Calculated properties

## Bi₃O₄Cl [C2/c, No. 15], at the r²SCAN equilibrium geometry
an optimally tuned hybrid with spin-orbit coupling results
computed band gap: 3.69 eV
measured: optical gap 2.79 eV (at an unstated temperature, on a powder)

## CsSbSe₂ [P2₁/c, No. 14], based on the r²SCAN-rVV10 crystal structure
G0W0@r2SCAN results
computed band gap: 2.36 eV

## cubic yttrium sesquioxide [Ia3̄, No. 206], at the r²SCAN equilibrium geometry
G0W0@r2SCAN, plus r2SCAN's shift by spin-orbit coupling results
computed band gap: 6.19 eV
measured: band gap 5.6 eV (approximate)

## CsLu₇S₁₁ [Cmce, No. 64], based on the r²SCAN-rVV10 crystal structure
HSE06 hybrid DFT results
computed band gap: 2.79 eV